DFT (r2SCAN) predicts that monoclinic Cr-Al compound Cr4Al (C2/m, monoclinic) has a lattice parameter a of 9.072 angstrom, a b of 2.871 angstrom, a c lattice constant of 6.415 angstrom, a D_calc of 6.604 g cm⁻³, an average nearest-neighbor distance ⟨dNN⟩ of 2.449 angstrom and an avg. distance from Al to its 14 NNs of 2.668 angstrom.
DFT (PBEsol) gives monoclinic ordered In0.25Ga0.25Al0.5Sb (Cm, monoclinic) a calculated lowest direct bandgap of 0.347 eV.
DFT (r2SCAN) gives trigonal RbPdO6Br (P312, trigonal) (in the unit cell of CsPdO6Br) a minimum optical phonon frequency ω_min at the Γ point (imaginary modes negative) of 47.57 cm^-1, a mean clamped-ion dielectric constant of 4.258 and a long-wavelength refractive index n∞ averaged over polarisation directions of 2.063.
DFT (PBEsol) predicts that tetragonal BeZn2CdTe4 (beryllium zinc cadmium telluride) (P-42m, tetragonal) (in the unit cell of BeMgZn2Te4) has a minimum optical phonon frequency ω_min at the Γ point (imaginary modes negative) of 44.90 cm^-1.
PET-OMat-S (machine-learned potential) gives tetragonal Ca2NiPtN (calcium nickel platinum nitride) (P4/mmm, tetragonal) an average volume per atom of 17.7 Å3/atom.
BEEF-vdW gives Pt2Cu5Ni (I4/mmm) (+2% biaxial strain in the (100) plane) an average volume per atom of 13.4 Å3/atom.
CAM-B3LYP+SOC gives monoclinic KLaTi2O6 (potassium lanthanum titanium oxide) (C2/m, monoclinic) a calculated lowest direct bandgap of 8.240 eV.
PET-OMat-S (machine-learned potential) gives LiScAuIn (F-43m) a polycrystalline P-wave velocity of 4.157 km/s, a polycrystalline transverse sound velocity of 2.362 km/s and a Debye temperature from elastic constants of 296.4 K.
PET-OMat-S (machine-learned potential) gives HfCo3 (Pm-3m) an average volume per atom of 12.7 Å3/atom.
DFT (PBEsol) predicts that orthorhombic Fe2InB2 (iron indium boride) (Cmmm, orthorhombic) (remark: not the ground state) has a mean density of states in a window of roughly ±0.2 eV centred on EF of 0.560 states/eV per atom, a spin polarisation of the electronic states near the Fermi level of -2.95 %, a Hill-averaged shear modulus GH of 67.67 GPa, a Young's modulus E in the Hill approximation of 181.4 GPa, a largest local magnetic moment (spin contribution) of 1.018 μ_B and a Poisson's ratio (Voigt–Reuss–Hill average) of 0.340.
HSE06+D3 gives ZrSSe (P63mc) an average volume per atom of 24.9 Å3/atom.
DFT (PBEsol) predicts that orthorhombic W-V compound W2V3 (Fmmm, orthorhombic) has a bulk modulus of 243 GPa.
vdW-DF gives orthorhombic Sr-La-Au compound SrLaAu4 (Cmmm, orthorhombic) a mean density of states in a window of roughly ±0.4 eV centred on EF of 0.579 states/eV per atom.
hybrid DFT (HSE06) gives hexagonal HfVSe2Te2 (P-6m2, hexagonal) (in the unit cell of HfMoSe2Te2) a magnetic moment per atom of 0.18 Bohr magnetons per atom.
optB88-vdW predicts that SiO2 (P-3m1) has an average volume per atom of 9.3 Å3/atom. When SiO2 (P3121) is measured, the volume is 12.58 Å³/atom (diffraction).
DFT (PBEsol) gives tetragonal Pb4SnTe5 (lead tin telluride) (I4/mmm, tetragonal) (remark: without LO-TO splitting) a highest Γ-point phonon frequency of 113 cm^-1.
DFT (r2SCAN) gives CsNaCdO2 (C2/m) a lattice parameter a of 12.21 angstrom, a b of 3.909 angstrom, a c lattice constant of 8.318 angstrom, a D_calc of 5.119 g cm⁻³, an average nearest-neighbor distance ⟨dNN⟩ of 2.334 angstrom and an angle between the a and c axes of the conventional cell of 100.9 deg.
hybrid DFT (HSE06) predicts that hexagonal Ta-Rh-Fe compound TaRhFe (P6_3/mmc, hexagonal) has an average volume per atom of 13.6 Å3/atom.
DFT (r2SCAN) predicts that orthorhombic K4GaB3C4 (Imm2, orthorhombic) has a formation enthalpy of 0.30 eV/atom.
SCAN+rVV10 gives hexagonal CsVI3 (cesium vanadium iodide) (P6_3/mmc, hexagonal) (remark: not the ground state) an average volume per atom of 39.1 Å3/atom. As measured, it has a volume of 38.72 Å³/atom (diffraction).
PET-OMat-S (machine-learned potential) gives L12 PtCo3 a minimum optical phonon frequency ω_min at the Γ point (imaginary modes negative) of 109.9 cm^-1.
hybrid DFT (HSE06) gives monoclinic KLa2NbO6 (potassium lanthanum niobium oxide) (C2/m, monoclinic) (+3% biaxial strain parallel to (010)) a calculated lowest direct bandgap of 5.215 eV, an elastic strain energy of 15.38 meV per atom and an average in-plane normal stress (+ tensile, − compressive) of 4.750 GPa.
DFT (r2SCAN) gives MgK2ZnH5F (I4mm) an effective mass of electrons of 0.38 m0.
DFT (LDA) predicts that tetragonal Co-Pt compound Co4Pt5 (I4/mmm, tetragonal) has a mean density of states in a window of roughly ±0.2 eV centred on EF of 1.068 states/eV per atom, a spin polarisation of the electronic states near the Fermi level of -34.06 % and a largest local magnetic moment (spin contribution) of 1.758 μ_B.